DFT results

RbBBr4 (Cmcm) by r2SCAN+rVV10 → volume 33 Å³ per atom
C2H6ClN5 (P212121) by r2SCAN+rVV10 → volume 10 Å³ per atom [observed: volume 10.23 Å³/atom (293 K, diffraction)]